Compound; Symmetry; Functional; Calculated electronic band gap [eV]; observed
lithium copper aluminum telluride (LiCu5Al6Te12); P222_1, No. 17; hybrid DFT (HSE06); 2.32; -
alpha-Fe2O3; R-3c; HSE06+D3; 3.42; band gap 2.1 eV (α, corundum type)
LuInF6; Fm-3m; hybrid DFT (HSE06); 7.95; -
ReSeS; P-1, No. 2; hybrid DFT (HSE06); 1.79; ReSeS (alloy, P-1): optical gap 1.39 eV (exciton peak in optical absorption)
InAlSe2S; P6_1, No. 169; DFT (r2SCAN); 2.18; -
Sc2Zr4O8Se2S; P3m1, No. 156; r2SCAN+rVV10; 1.53; -
calcium magnesium manganese phosphide (CaMgMnP2); P3m1, No. 156; DFT (r2SCAN); 1.13; -
magnesium phosphide (Mg3P2); P-3m1, No. 164; r2SCAN+rVV10; 1.60; Mg3P2 (Ia-3): band gap 1.6 eV (approximate value)
AcS2; P21/c; hybrid DFT (HSE06); 1.78; -
BaFe2GeSe6; P4212; DFT (r2SCAN); 1.12; -
Cd3IrO6; R-3c; hybrid DFT (HSE06); 1.72; -
K2SeI6; P21/c; r2SCAN+rVV10; 1.45; -